Calculated properties

Compound; Symmetry; Functional; Result; measured
K2Na2Sn2Sb2IBr; R3m; HSE06+D3; "calculated least direct gap 1.83 eV; density 4.23 g/cm³; energy above competing phases 39 meV/atom"; -
fluorite-type manganese difluoride; -; HSE06; calculated least direct gap 5.31 eV; MnF2 (rutile, P42/mnm): band gap = 9.0 eV
HfGeBr3Cl3; R3; HSE06; calculated least direct gap 3.89 eV; -
YMg5Al9C10; P1; HSE06; "calculated least direct gap 2.20 eV; calculated band gap with spin-orbit coupling 2.17 eV; density 3.22 g/cm³; energy above competing phases 50 meV/atom"; -
Hf3SiO8; P-43m; r2SCAN; calculated least direct gap 4.85 eV; -
double perovskite strontium aluminum tantalate; -; HSE06; calculated least direct gap 5.23 eV; -
Na4Ga3Ge3O12Br; P-43n; HSE06; calculated least direct gap 4.94 eV; -
InSbSi2Te6; R3; HSE06; calculated least direct gap 1.46 eV; -
NaAg3In4S8; R-3m; HSE06; "calculated least direct gap 0.86 eV; density 5.48 g/cm³; energy above competing phases 75 meV/atom"; -
gallium orthoniobate; C2/m; HSE06; calculated least direct gap 5.41 eV; -
LiAgGaAlO4; Pc; HSE06; calculated least direct gap 3.22 eV; -
germanium(II) sulfide; P63mc; HSE06+D3; "calculated least direct gap 2.49 eV; density 3.31 g/cm³; energy above competing phases 145 meV/atom"; "GeS (Pnma): smallest direct gap = 1.6 eV (single crystal, room-temperature absorption); GeS (amorphous): density = 3.31 g/cm³"
dolomite-type MgSn(BO3)2; -; r2SCAN; calculated least direct gap 4.78 eV; -
YSbO3; R-3; HSE06; "calculated least direct gap 5.02 eV; calculated band gap with spin-orbit coupling 4.74 eV; density 3.30 g/cm³; energy above competing phases 139 meV/atom"; -
Cu2WO4; I41/a; r2SCAN+U; calculated least direct gap 3.13 eV; Cu2WO4 (P1): band gap = 1.97 eV (powder, diffuse reflectance)
silver cobaltite; R-3m; r2SCAN+U; calculated least direct gap 1.75 eV; -